- Ge1 Li2 O6 Te1 in R3, no. 146: DFT-HSE06 calculated least direct gap 5.47 eV, calculated band gap with spin-orbit coupling 5.26 eV [experiment: band gap 4.65 eV (powder, diffuse reflectance)]
- As1 Cs2 Te1 Tl1 in C2/m, no. 12: DFT-HSE06 calculated least direct gap 1.61 eV
- Cl1 I3 Zr2 in Cm, no. 8: DFT-r2SCAN calculated least direct gap 0.62 eV
- K2Se5 in Cmcm: r²SCAN+rVV10 calculated least direct gap 0.72 eV
- Hg2As3Cl in C2/c: DFT-HSE06 calculated least direct gap 1.91 eV
- B3 Cd5 F1 O9 in Cm, no. 8: DFT-HSE06 calculated least direct gap 3.46 eV
- Li1 S2 Y1 in P-3m1, no. 164: DFT-r2SCAN calculated least direct gap 2.97 eV
- F2 H2 Mg1 Sr1 in Cmc21, no. 36: DFT-HSE06 calculated least direct gap 4.82 eV
- Ag2PbGeS4 in Ama2: DFT-HSE06 calculated least direct gap 2.58 eV, density 5.53 g/cm³, energy above competing phases -3 meV/atom [experiment: band gap 1.68 eV (orthorhombic)]
- Cl6 Cs2 Na1 Rh1 in Fm-3m, no. 225: DFT-HSE06 calculated least direct gap 3.04 eV
- Ge1 Rb2 Se1 Te2 in C2/m, no. 12: r²SCAN+rVV10 calculated least direct gap 1.25 eV
- Ba2 O6 Ti1 Zr1 in Fm-3m, no. 225: DFT-r2SCAN calculated least direct gap 2.81 eV